| compound | space group | system | theory | remark | result | observed |
|---|---|---|---|---|---|---|
| Mg2CdHg4S7 (magnesium cadmium mercury sulfide) | R3m | ε_biax = +1% in the (0001) plane | PET-MAD-S 1.6+D3(BJ) (machine-learned potential) | - | energy relative to the unstrained cell 1.342 meV/atom; mean in-plane stress, positive in tension 0.872 GPa | - |
| HfCoPt2 | P4/mmm | - | WC | - | net magnetic moment 0.21 μB per atom | - |
| Mg3CdO4 | Imm2 | - | PBEsol | - | density 4.233 g/cm³; mean distance to the nearest neighbour 2.049 Å; lattice constant a 3.574 Å; lattice constant b 8.734 Å; lattice constant c 6.266 Å; mean distance from the Cd site to its 5 nearest neighbours 2.213 Å | - |
| Mn3FeAu2C2 (manganese iron gold carbide) | Pm | - | r2SCAN | - | mean distance from Mn to its 3 nearest neighbours 1.992 Å; mean distance from Fe to its 3 nearest neighbours 1.946 Å | - |
| IrPtNiAl3 intermetallic | P4mm | - | PBEsol | without LO-TO splitting | highest zone-center phonon frequency 400 cm⁻¹ | - |
| hexagonal diamond Si | P63/mmc | -0.5% uniaxial strain along [0001] | HSE12 | - | calculated smallest direct gap 1.979 eV; energy relative to the unstrained cell 0.362 meV/atom; uniaxial stress, positive in tension -1.109 GPa | unstrained Si (Fd-3m): smallest direct gap 3.4 eV (298 K, at Γ) |
| strontium yttrium oxide | Fd-3m | - | PBEsol | - | elastic constant C44 56.54 GPa; Poisson's ratio (Hill average) 0.342; longitudinal speed of sound in a polycrystal 5.991 km/s; transverse speed of sound in a polycrystal 2.934 km/s; elastic Debye temperature 386.4 K | SrY2O4 (Pnma): longitudinal speed of sound 6.175 km/s (polycrystal, 99% dense, ultrasonic pulse-echo), transverse speed of sound 3.479 km/s (polycrystal, 99% dense, ultrasonic pulse-echo), Debye temperature 471 K (polycrystal, from elastic constants, from room-temperature sound velocities, ultrasonic pulse-echo) |
| CsRb2AsF6 | R3 | - | CAM-B3LYP | - | lowest optical phonon at the zone centre (negative if imaginary) 59.52 cm⁻¹ | - |